Simulation summary

At the PBEsol level, rhombohedral ScNaS2 (R-3m) (in the unit cell of ScCuS2) shows a calculated min. direct gap of 2.304 eV. According to DD-r²SCANH, RbAlSe2 (I4/mcm) has a calculated min. direct gap of 4.757 eV. According to PBEsol, tetragonal Rb2InH5 (I4mm) has a calculated min. direct gap of 1.489 eV. According to HSE06, tetragonal MgLi2SiTe4 (I-42m) (ε = +2% along [100], all other strain components zero) has a calculated min. direct gap of 2.249 eV. At the PBE0 level, ZrAuAl (F-43m) shows a calculated min. direct gap of 1.837 eV. According to PBEsol+D3(BJ), trigonal GaAlAs2 (P3m1) (+0.5% biaxial strain parallel to (0001)) has a calculated min. direct gap of 0.787 eV. According to HSE06, tetragonal MgZnO2 (P-4m2) (at p = 10 GPa) has a calculated min. direct gap of 3.928 eV. When MgZnO2 (alloy, P63mc) is measured, the band gap is 4.5 eV (film). According to HSE06, α-SnS (Pnma) has a calculated min. direct gap of 1.679 eV. Experimentally, SnS (Pnma) has a smallest direct gap of 1.3 eV (alpha-SnS, orthorhombic Pnma, single crystal, 300 K, spectroscopic ellipsometry).